Q: What does PET-MAD-S 1.6 (machine-learned potential) give for Y3Cu2Ag [P4/mmm]?
A: The frequency of the lowest Γ-point optical mode (negative values denote imaginary frequencies) is 58.11 cm-1.

Task: estimate the DFT-PBEsol result for GaAl2BAs4 [P3m1] (on the lattice of GaAl2BP4).
Answer: computed smallest direct gap 0.258 eV

Task: estimate the rev-vdW-DF2 result for Pb2SnSe2Te [P-3m1] (+4.5% biaxial strain in the (10-10) plane, other dimensions held).
Answer: frequency of the lowest Γ-point optical mode (negative values denote imaginary frequencies) -63.78 cm-1

Task: estimate the DFT-r2SCAN result for MgH4O2Cl2 [C2/m].
Answer: density ρ 1.921 g/cc, avg. NN distance rNN 1.369 Å, lattice parameter b 8.532 Å, unit-cell edge length c 3.658 Å, lattice angle β of the conventional cell 99.80 deg and ⟨d⟩ from the Cl site to its 2 NNs 2.231 Å
In the lab, it shows a = 7.389, b = 8.55, c = 3.649 Å (powder, on the paper's own axes).

Q: What does DFT-HSE06 give for Ba2TlNbO6 [I4/m]?
A: The computed smallest direct gap is 3.888 eV, the polycrystalline shear modulus in the Voigt-Reuss-Hill approximation is 18.69 GPa, the Young's modulus (Voigt–Reuss–Hill average) is 53.73 GPa, the c11 is 224.9 GPa, the c12 is 87.49 GPa and the c13 is 109.9 GPa.

Task: estimate the MACE-MPA-0 (machine-learned potential) result for CuInAl4O8 [F-43m].
Answer: volume 10 Å³/atom

Task: estimate the DFT-HSE06 result for B19 WIr (-0.75% biaxial strain in the (010) plane).
Answer: DOS near EF (about ±0.2 eV) 0.472 states/eV per atom, avg. Fermi velocity vF 6.575 10⁵ m/s, ΔE vs. the undeformed cell 4.151 meV per atom and mean in-plane stress σ∥ (positive = tensile) -6.227 GPa

Task: estimate the r²SCAN+D3(BJ) result for Sn3S2Se4 [P3m1] (+1% uniaxial strain along [0001], other dimensions held).
Answer: ΔE vs. the undeformed cell 0.207 meV per atom and uniaxial stress σ (positive in tension) 0.270 GPa